Calculated properties

According to r2SCAN, Hf$_{2}$Pt$_{3}$Au$_{3}$ (R32) has an average Bader volume of Hf of 12.6 Å3, an average Bader volume of Pt of 19.3 Å3 and an average Bader volume of Au of 18.8 Å3.
At the r²SCAN+rVV10 level, AuVTe$_{4}$ (P2/m) shows an average Bader volume of Au of 23.7 Å3, an average Bader volume of V of 12.3 Å3 and an average Bader volume of Te of 32.7 Å3.
According to r2SCAN, chalcopyrite-type ZnSiP$_{2}$ has a shear modulus of 59.9 GPa, a modulus of elasticity of 148 GPa, a transverse contraction ratio of 0.24, a D$_{calc}$ of 3.41 g/cm3, a B of 93.7 GPa and an A$_{U}$ of 0.48. In experiments on ZnSiP2 (I-42d), the density is 3.39 g/cm³ (X-ray) and the bulk modulus is 97.5 GPa (powder).
According to r2SCAN, KBe$_{4}$SbO$_{7}$ (P6$_{3}$mc) has an electron effective mass m* of 0.63 m₀.
According to r2SCAN, the 119Sn Mössbauer effect in Hf$_{7}$Co$_{2}$Sn$_{2}$ (Imm2) has a mean IS (vs. CaSnO$_{3}$ or SnO$_{2}$) of 1.86 mm/s.
At the r²SCAN+rVV10 level, brannerite-type MgV2O6 (C2/m) shows an electron density-of-states effective mass of 10 m₀, an effective density of states for electrons at T = 300 K of 8e+20 cm⁻³, an energy distance from the lowest conduction band to the next of 0.00 eV, a m$_{h}$* of 5.5 m₀, a DOS effective mass m*$_{DOS}$ (holes) of 8.0 m₀ and an effective density of states in the valence band at 300 K of 5.7e+20 cm⁻³.
According to r2SCAN, Y$_{2}$AgAu$_{3}$ (P4mm) (remark: metallic, and in good metals electrons carry most of the heat) has a bulk-to-shear modulus ratio of 2.76, a longitudinal sound velocity v$_{L}$ of 3.57 km s⁻¹, a S-wave velocity V$_{S}$ of 1.76 km s⁻¹, a mean acoustic wave velocity of 1.98 km s⁻¹, a characteristic Debye temperature Θ of 214 K and a κ$_{min}$ of 0.52 W m⁻¹ K⁻¹.
According to r2SCAN, FeNi2AuN (P4/mmm) has a slope of ln(magnetic moment) vs. ln(volume) of 0.53 and a B of 208 GPa.
According to r²SCAN+rVV10, Ba$_{2}$ZnN (Pnma) has a worst-axis ρ$_{0λ}$ of 47.7 ×10⁻¹⁶ Ω m².
At the r²SCAN+rVV10 level, the 119Sn Mössbauer spectrum of Sn4BiSb3 (Pm-3m) shows a mean IS (vs. CaSnO$_{3}$ or SnO$_{2}$) of 2.54 mm/s.
According to r²SCAN+U shifted to the HSE06 gap, BiCrF$_{5}$ (C2/c) has a refractive index at 589 nm at 31° to the c axis of 1.64, a refractive index at 589 nm in a direction 55° from the a axis of 1.64 and a n (E ∥ b, λ = 589 nm) of 1.69.
According to r2SCAN, Ag$_{2}$BO$_{2}$F (Cmcm) has an electron effective mass m* of 0.77 m₀.